crystal & space group & case & method & remark & result & lab value \\
\hline
ordered AlAs$_{0.5}$Sb$_{0.5}$ & P-4m2 & - & DFT-LDA & - & electron effective mass 0.11 mₑ & - \\
rutile ZnF$_{2}$ & P4$_{2}$/mnm & - & GGA-PBEsol & - & cell volume per atom 11.6 A^3/atom & volume = 11.56 Å³/atom (diffraction) \\
zincblende BeSe & F-43m & - & PET-OMAD-S (machine-learned potential) & - & cell volume per atom 16.9 A^3/atom & - \\
IrCu & P4/mmm & - & GGA-PBEsol & - & cell volume per atom 12.9 A^3/atom & - \\
Cu & Fm-3m & - & GGA-PBE & - & electronic DOS in a window of about ±0.4 eV centered on the Fermi energy 0.312 states/eV per atom & - \\
ordered Mg$_{0.5}$Zn$_{0.5}$O & R-3m & +1.6% uniaxial strain along [1-100] & rigid-ion Morse (force field) & - & ΔE vs. the undeformed cell 1.945 meV atom⁻¹; applied uniaxial stress (σ > 0 for tension) 4.160 GPa & - \\
Zn$_{2}$SrSb$_{2}$ & P-3m1 & - & LAK & doubtful: the gap is so narrow that the bands may be crossed or inverted & theoretical minimum direct band gap 0.126 eV & band gap = 0.27 eV (polycrystal, thermal gap from the Seebeck maximum) \\
Nb$_{2}$CN & P4/mmm & - & DFT-LDA & - & bulk modulus B$_{0}$ 342 GPa & - \\
GaInBN$_{3}$ & Imm2 & - & DFT-LDA & - & E$_{f}$ -0.44 eV atom⁻¹ & - \\
WC-type MoP & - & at 4 GPa & GGA-PBEsol & - & bulk resistivity at room temperature 9.6 micro-ohm cm & - \\
TaNbTi$_{2}$N$_{4}$ & Cmmm & - & r²SCAN & - & density 8.713 g cm⁻³; ⟨d$_{NN}$⟩ 2.150 Å; lattice parameter along the a axis 6.122 Å; b-axis lattice constant 8.647 Å; unit-cell edge length c 3.065 Å; mean distance between the tantalum site and the 6 closest atoms 2.138 Å & - \\
LuBS$_{3}$ & R-3c & - & PET-OMAD-S (machine-learned potential) & - & lowest optical phonon frequency at Γ (imaginary shown as negative) 20.78 1/cm & - \\